## Al3PAs2 (space group I-4m2, tetragonal)
DFT (PBEsol) results
lowest ω_opt(Γ) (< 0 if imaginary): 87.95 1/cm
average electronic part of the relative permittivity: 9.120
zero-frequency electronic refractive index (directional average): 3.020

## SnSi3C2Ge2 (space group Pmm2)
MACE-MPA-0 (machine-learned potential) results
remark: doubtful: it relaxed to a cell whose proportions differ from the given one's by over 8%; without LO-TO splitting
top zone-centre optical mode: 663 1/cm

## GaInN2 (space group R3m, rhombohedral)
HSE06 hybrid DFT results
computed band gap Eg: 1.1 eV
observed: In0.5Ga0.5N (alloy, wurtzite, P63mc): band gap 1.75 eV (film, 295 K, optical absorption)

## ZnSiN2 (zinc silicon nitride) (space group R3m, rhombohedral), pressurized to 5 GPa
HSE06 hybrid DFT results
computed band gap Eg: 2.2 eV